First-principles data

ScTiMo₂C₄ (Pnnm)
functional: r2SCAN
volume: 10.6 Å³/atom

TaNbSe₂Cl₂ (P3m1)
functional: r2SCAN+D4
volume: 21.1 Å³/atom

ScIn₄N₅ (Cmc2₁)
functional: r2SCAN
volume: 15.3 Å³/atom

Li₂InPb (P4/mmm)
functional: PBEsol
volume: 20.2 Å³/atom

AcBr₃ (P6₃/m)
functional: r2SCAN+rVV10
volume: 33.3 Å³/atom
measured: volume 33.06 Å³/atom (diffraction)

Zr₃InN (Pm-3m)
functional: PBEsol
volume: 17.8 Å³/atom

LaMoBO₆ (P2₁)
functional: HSE06
volume: 12.8 Å³/atom
measured: LaMoBO6 (P21/c): volume 12.84 Å³/atom (173 K, diffraction)

Pb₂BiBrCl₆ (Immm)
functional: r2SCAN+rVV10
volume: 26.1 Å³/atom

NaNiGe (P4/nmm)
functional: r2SCAN
volume: 18.3 Å³/atom

NaAgTe₆ (P4/mmm)
functional: r2SCAN+rVV10
volume: 29.1 Å³/atom

NaSnBr3 (R3c)
functional: r2SCAN+rVV10
volume: 32.4 Å³/atom

orthorhombic Sr₂Si (Pnma)
functional: r2SCAN
volume: 33.4 Å³/atom
measured: volume 33.35 Å³/atom (diffraction)

InGa₅B₂O₁₂ (Pmn2₁)
functional: r2SCAN
volume: 9.6 Å³/atom

HgAl₂Te₄ (I-42m)
functional: r2SCAN+rVV10
volume: 31.8 Å³/atom

SrReCdH7 (Imm2)
functional: r2SCAN
volume: 11.2 Å³/atom

CsBr₂F (P4/mmm)
functional: r2SCAN+rVV10
volume: 32.1 Å³/atom

KReO₄ (I4₁/a)
functional: r2SCAN
volume: 16.9 Å³/atom
measured: volume 16.92 Å³/atom (diffraction)

YBr₃ (P6₃/m)
functional: r2SCAN+rVV10
volume: 30.2 Å³/atom

Ba₂Ca₂P₂O (I4/mmm)
functional: r2SCAN+rVV10
volume: 25.4 Å³/atom

BaPd₃Zn₂ (P6/mmm)
functional: r2SCAN
volume: 19.2 Å³/atom

CaMgSb (I4/mmm)
functional: r2SCAN+rVV10
volume: 26.4 Å³/atom

Li4MnZr2Cl12 (Cmmm)
functional: r2SCAN+rVV10
volume: 21.3 Å³/atom

CsKWO₄ (Cmcm)
functional: r2SCAN
volume: 23.3 Å³/atom

CaNi₂Al₃ (P6/mmm)
functional: r2SCAN+rVV10
volume: 16.0 Å³/atom

La₃CdCl₃ (Pm-3m)
functional: r2SCAN+rVV10
volume: 31.7 Å³/atom

Zr3TlC (Pm-3m)
functional: r2SCAN
volume: 19.1 Å³/atom

AcAlGe₂ (P-3m1)
functional: r2SCAN
volume: 24.7 Å³/atom

BaH2SiP4O14 (P-1)
functional: r2SCAN
volume: 11.7 Å³/atom
measured: volume 11.63 Å³/atom (diffraction)

SrPd₂Zn₃ (P6/mmm)
functional: r2SCAN
volume: 18.3 Å³/atom

Na2Nb2TeS3 (R3m)
functional: r2SCAN
volume: 19.5 Å³/atom

ZrSb₂S₅ (C2/m)
functional: r2SCAN+rVV10
volume: 25.5 Å³/atom

K₂HfB₆O₁₂ (R-3)
functional: r2SCAN
volume: 12.1 Å³/atom